{"formula": "zinc-blende InP", "case": "+1% (110) biaxial strain", "xc": "LDA", "remark": "without LO-TO splitting", "highest optical phonon frequency at Γ [cm^-1]": 303, "experiment": "unstrained InP (zinc blende, F-43m): highest zone-centre phonon 305 cm⁻¹ (single crystal, 300 K, Raman scattering)"}
{"formula": "Zn4Se3Te", "sg": "P3m1", "xc": "PBEsol", "electron band mass [m_e]": 0.09}
{"formula": "CsRbHCl", "sg": "R3m", "xc": "r2SCAN", "volume per atom [Å3/atom]": 34.8}
{"formula": "NaCO3", "sg": "R-3c", "xc": "SevenNet-0 (machine-learned potential)", "E_f [eV atom⁻¹]": -1.44}
{"formula": "Sr2Sc3InO8 (strontium scandium indium oxide)", "sg": "Cm", "case": "(100) plane strained biaxially by +2.25%, remaining dimensions unchanged", "xc": "SevenNet-0 (machine-learned potential)", "remark": "without LO-TO splitting", "highest optical phonon frequency at Γ [cm^-1]": 596}
{"formula": "Y2LuAlO (yttrium lutetium aluminum oxide)", "sg": "P4/mmm", "case": "under 15 GPa", "xc": "r2SCAN", "ΔV/V_0 [%]": -12.07}
{"formula": "Ca-Hf-Pt-Sn compound CaHfPt2Sn", "sg": "I-4m2", "xc": "r2SCAN+SOC", "electronic density of states near the Fermi level (within about 0.2 eV) [states/eV per atom]": 0.588}
{"formula": "Zr3S4Se2", "sg": "P3m1", "xc": "r2SCAN+rVV10", "remark": "without LO-TO splitting", "highest optical phonon frequency at Γ [cm^-1]": 340}